First-principles data

## cubic Laves phase lanthanum dialuminide (Fd-3m)
vdW-DF-cx results
average volume per atom: 22 A^3/atom

## wurtzite GaAs (P63mc), at 2 GPa
PBE results
average volume per atom: 23 A^3/atom
observed: GaAs (F-43m) at ambient pressure: volume 22.59 Å³/atom (diffraction)

## CsCl-type LaMg
PBEsol results
average volume per atom: 30 A^3/atom
observed: volume 31.29 Å³/atom (diffraction)

## SrTiO3 (P4mm)
PBE results
average volume per atom: 12 A^3/atom
observed: SrTiO3 (Pm-3m): volume 11.85 Å³/atom (diffraction)

## CdI2-type iridium ditelluride
rev-vdW-DF2 results
average volume per atom: 25 A^3/atom
observed: IrTe2 (C2): volume 23.77 Å³/atom (100 K, diffraction)

## rock-salt zirconium(III) nitride
PBEsol results
average volume per atom: 12 A^3/atom
observed: volume 11.99 Å³/atom (diffraction)

## Cu3Au-type PdCu3
PBEsol results
average volume per atom: 12 A^3/atom
observed: volume 12.56 Å³/atom (diffraction)

## ordered MnGa0.6Al0.4 (C2/m)
PBE results
average volume per atom: 13 A^3/atom

## GaS (P63/mmc), started as wurtzite
PBE+D3(BJ) results
remark: doubtful
average volume per atom: 21 A^3/atom

## MgZn2O3 (P3m1), -3% biaxial strain in the (10-10) plane
rigid-ion Morse (force field) results
average volume per atom: 11 A^3/atom

## zinc-blende aluminum monophosphide (F-43m)
GFN1-xTB (tight binding) results
average volume per atom: 22 A^3/atom

## CuAu-ordered In0.5Ga0.5Sb
RPBE results
average volume per atom: 34 A^3/atom